Within DFT-HSE06, ordered Rb0.8K0.2H in R-3m, no. 166 (-3% isotropic strain within the (0001) plane) is found to have a calculated minimum vertical band gap of 3.973 eV.

Within HISS, Ga4Al2Sb3P3 in P3m1 is found to have a calculated minimum vertical band gap of 0.527 eV and a directionally averaged hole effective mass (harmonic mean) of 0.228 m_e.

monoclinic SnCu2S3 was studied in DFT-HSE06, where its calculated minimum vertical band gap equals 0.787 eV.

ordered Ba0.5Ca0.5Se in R-3m, no. 166 was studied in DFT (LDA), where its calculated minimum vertical band gap equals 2.110 eV.

Within DFT-HSE06, AlNaTe2 in P-3m1, no. 164 is found to have a calculated minimum vertical band gap of 1.851 eV.

RbNCO in R3m, no. 160 was studied in DFT-PBEsol, where its calculated minimum vertical band gap equals 4.597 eV.

Within HSE06+D3(BJ), delta-GaSe in P63mc (-1% uniaxial strain along [1-100]) is found to have a calculated minimum vertical band gap of 1.969 eV. In experiments on GaSe (P63mc), the band gap is 3.5 eV (film, 1 layer, 77 K, scanning tunnelling spectroscopy).

Within LAK, GaIn2P2Sb in I-4m2, no. 119 (at p = 1 GPa) is found to have a calculated minimum vertical band gap of 0.857 eV.

Ba2SrSeO6 in Fm-3m was studied in DFT-HSE06, where its calculated minimum vertical band gap equals 4.542 eV.

Within DD-RSH-CAM, Al2GaInP4 in Amm2, no. 38 is found to have a calculated minimum vertical band gap of 2.287 eV.

Mg3S2Se in Immm, no. 71 was studied in rVV10, where its calculated minimum vertical band gap equals 2.138 eV.

Within r2SCAN+D3(BJ)-ATM, TiSe2I2 in C2/m, no. 12 is found to have a calculated minimum vertical band gap of 0.962 eV.